DFT results

| compound | space group | method | remark | maximum zone-center phonon frequency (no LO-TO splitting) [cm-1] | measured |
|---|---|---|---|---|---|
| ZrNb(PO$_4$)$_3$ | R3c | r²SCAN | without LO-TO splitting | 1287 | - |
| molybdic anhydride | Pna2$_1$ | r²SCAN | without LO-TO splitting | 1029 | MoO3 (Pnma): highest zone-centre phonon = 1000 cm⁻¹ (298 K, b_u Mo-O1 stretch, infrared spectroscopy) |
| AgZn$_3$(CO$_3$)$_4$ | C2 | r²SCAN | without LO-TO splitting | 1508 | - |
| potassium tetrathiophosphate | Pnma | r²SCAN+rVV10 | without LO-TO splitting | 569 | - |
| Y$_2$RhSbO$_7$ | Imma | r²SCAN | without LO-TO splitting | 773 | - |
| PbIn$_2$S$_4$ | Pnma | r²SCAN | without LO-TO splitting | 328 | - |
| Eu$_2$MgH$_6$ | P$\bar{3}$m1 | r²SCAN | has imaginary modes; without LO-TO splitting | 1324 | - |
| shandite Co$_3$Sn$_2$S$_2$ | - | r²SCAN | without LO-TO splitting | 420 | highest zone-centre phonon = 385.1 cm⁻¹ (Helicity-resolved Raman scattering at room temperature) |
| TbIr2Ge2 | #129 | r²SCAN | without LO-TO splitting | 298 | - |
| strontium yttrate | Cmcm | r²SCAN | without LO-TO splitting | 601 | - |
| L12 VPd$_3$ | - | r²SCAN | without LO-TO splitting | 218 | - |
| ScZr$_6$N$_8$ | Fm$\bar{3}$m | r²SCAN | without LO-TO splitting | 605 | - |
| Cu2MgGeSe4 | I-42m | r²SCAN | without LO-TO splitting | 290 | - |
| YHf2F11 | Ibam | r²SCAN | without LO-TO splitting | 676 | - |
| TiMnIrSi | F-43m | r²SCAN | without LO-TO splitting | 313 | - |
| YbCoGe$_2$ | Cmcm | r²SCAN | without LO-TO splitting | 314 | - |